Mn3Os4Si (space group Im-3m), (110) surface, slab: large by learned potential, on a structure that it relaxed and DFT didn't => adsorption energy of N by a learned potential, on a structure that it relaxed and DFT didn't -1.17 eV, adsorption energy of O by a learned potential, on a structure that it relaxed and DFT didn't -0.65 eV, adsorption energy of N less that of O by a learned potential, on a structure that it relaxed and DFT didn't -0.52 eV
KHC2O (space group P1) by r²SCAN+rVV10 => density 2.19 g/cm³, energy above competing phases 47 meV/atom, cohesive energy 5.15 eV/atom
thallium(I) oxide (space group P3̄m1, #164) by optB86b-vdW => formation energy -0.6 eV/atom; vs observed: Tl2O (R-3m): formation enthalpy -178.7 kJ/mol (298 K)
ferric oxide (space group Pbcn, #60) by HSE06 => volume 16 Å³/atom; vs observed: Fe2O3 (R-3c): volume 10.06 Å³/atom (diffraction)
nickel chromate (space group Cmcm, #63) by r²SCAN+U => largest atomic moment 1.67 μB, magnetisation 0.00 T, lead of parallel spins over the best other order -6 meV per magnetic atom
CaSn₄Te₅ (space group C2/m, #12) by r2SCAN => density 5.87 g/cm³, energy above competing phases 21 meV/atom, cohesive energy 3.21 eV/atom
SrCa₂N₂ (space group Ibca, #73) by r²SCAN+U => net magnetic moment 0.0 μB/atom
Ca₈Ga₁₂O₂₅(O₂) (space group R3m, #160), (101̄0)-oriented surface by r2SCAN => surface energy 1.2 J/m2